Calculations on MgZn3O4 (Imm2) with PBEsol yield a cell volume per atom of 11.2 Å^3/atom. Experimentally, TaC (Fm-3m) has a volume of 11.04 Å³/atom (diffraction). With PBEsol, we obtain for rock-salt TaC a cell volume per atom of 11.0 Å^3/atom. With PBE, we obtain for Cd2Hg3Se2Te3 (Cm) a cell volume per atom of 33.9 Å^3/atom. Calculations on tetragonal ordered Mg0.5Cd0.5SiAs2 (I-4) with r²SCAN yield a cell volume per atom of 23.7 Å^3/atom. With LDA, we obtain for monoclinic ZrSnSe4 (C2/m) a cell volume per atom of 24.5 Å^3/atom. Calculations on WPN (P3m1) with r²SCAN yield a cell volume per atom of 12.3 Å^3/atom. Calculations on Ca2TiGeN4 (I-4) with SevenNet-l3i5 (machine-learned potential) yield a cell volume per atom of 14.3 Å^3/atom. With PBEsol, we obtain for monoclinic Cs3La2LuS6 (C2/m) a cell volume per atom of 29.9 Å^3/atom. With PET-OMAD-S (machine-learned potential), we obtain for cubic ordered LuSe0.25S0.75 (Pm-3m) a cell volume per atom of 19.7 Å^3/atom. With r²SCAN, we obtain for chalcopyrite MgSiAs2 (I-42d) a cell volume per atom of 23.4 Å^3/atom. Calculations on Mo2SSe3 (P21/m) with SevenNet-l3i5+D3(BJ) (machine-learned potential) yield a cell volume per atom of 19.4 Å^3/atom. When LaCuO2 (R-3m) is measured, the volume is 18.10 Å³/atom (diffraction). With PBE, we obtain for 3R-LaCuO2 a cell volume per atom of 18.4 Å^3/atom.